Simulation summary

| Crystal | Space group | Method | Atomic volume [Å³ per atom] | observed |
|---|---|---|---|---|
| CrF3 | R-3c | PET-OMATPES (a learned potential that was trained on r²SCAN), at its own relaxed structure and not DFT's | 11.4 | - |
| tetragonal BaC2 | - | LDA | 21.5 | - |
| Co2B | I4/mcm | revTPSS | 8.4 | volume 8.85 Å³/atom (diffraction) |
| tetragonal Fe2B | I4/mcm | r²SCAN0 | 9.7 | volume 9.24 Å³/atom (diffraction) |
| cubic Laves phase CePt2 | - | r²SCAN0 | 19.4 | - |
| HgCl2 | Pnma | r2SCAN | 28.1 | volume 27.37 Å³/atom (diffraction) |
| Cs2W3O9(TeO3) | P63 | rVV10 | 16.4 | volume 16.03 Å³/atom (296 K, diffraction) |
| FeB-type YPt | - | r2SCAN | 22.1 | - |
| 3C-AlN | - | HSE06 | 10.4 | AlN (P63mc): volume 10.43 Å³/atom (diffraction) |
| SrB6 | Pm-3m | PBE | 10.6 | - |
| B2 ZrRu | Pm-3m | MACE-MPA-0 (a learned potential that was trained on PBE), at its own relaxed structure and not DFT's | 17.6 | volume 17.16 Å³/atom (diffraction) |
| HoAu2 | I4/mmm | LDA | 19.3 | volume 20.15 Å³/atom (diffraction) |